formula & space group & case & functional & remark & volume [Å³/atom] & experimental value \\
\hline
Cd$_{4}$ZnO$_{5}$ & #166 & - & SevenNet-0 (machine-learned potential) & - & 12.9 & - \\
cubic BaFeO$_{3}$ & #221 & spin polarisation off & DFT-LDA & - & 11.1 & BaFeO3 (R3m): volume = 13.08 Å³/atom (293 K, diffraction) \\
Au$_{2}$Cu$_{2}$In$_{3}$Sn & #25 & under biaxial strain of +2% in the (010) plane & PET-OMat-S (machine-learned potential) & - & 20.5 & - \\
WIrCoAl & #99 & - & SevenNet-0 (machine-learned potential) & doubtful: it relaxed to a cell whose proportions differ from the given one's by over 8% & 13.6 & - \\
PbCaTi$_{2}$O$_{6}$ & #123 & at a pressure of 1.5 GPa & PET-OMat-S (machine-learned potential) & - & 12.0 & - \\
InAl2GaAs3Sb & P1 & - & GGA-PBEsol & - & 25.5 & - \\
Sc2InGaN4 & I4/mmm & +1.5% biaxial strain in the (001) plane & GGA-PBE & - & 11.7 & - \\
Cd$_{4}$SSe$_{2}$Te & #156 & - & Stillinger-Weber (force field) & - & 28.4 & - \\